Calculated properties

According to optB86b-vdW, GdRh2 [Fd-3m] has a formation energy per atom of -0.7 eV per atom. Experimentally, it has a formation enthalpy of -0.6778 eV/atom (powder, direct synthesis calorimetry).